Calculations on Bi5InAu6 (R32, #155) with r2SCAN+SOC yield a cell volume per atom of 25.2 A^3/atom.

Calculations on Zn3BeSeTe3 (Cm, #8) with SevenNet-l3i5 (machine-learned potential) yield a cell volume per atom of 26.5 A^3/atom.

Calculations on In2AlGaSe4 (Pm) with AM05 yield a cell volume per atom of 24.7 A^3/atom.

Calculations on Ni4YSi (Cmmm, #65) with PET-OMat-S (machine-learned potential) yield a cell volume per atom of 13.6 A^3/atom.

As measured, Fe3Si (Fm-3m) has a volume of 11.34 Å³/atom (diffraction). With DFT (r2SCAN), we obtain for Fe3Si (P63/mmc, #194) (remark: doubtful) a cell volume per atom of 11.5 A^3/atom.

With DFT (r2SCAN), we obtain for RhFe4Zr5 (P4/mmm, #123) a cell volume per atom of 16.8 A^3/atom.

Calculations on BaAu3Ga2 (P6/mmm) with PET-OMat-S (machine-learned potential) yield a cell volume per atom of 22.5 A^3/atom.

When SnO2 (P42/mnm) is measured, the volume is 11.92 Å³/atom (diffraction). Calculations on SnO2 (Pnma, #62) with DFT (r2SCAN) yield a cell volume per atom of 13.7 A^3/atom.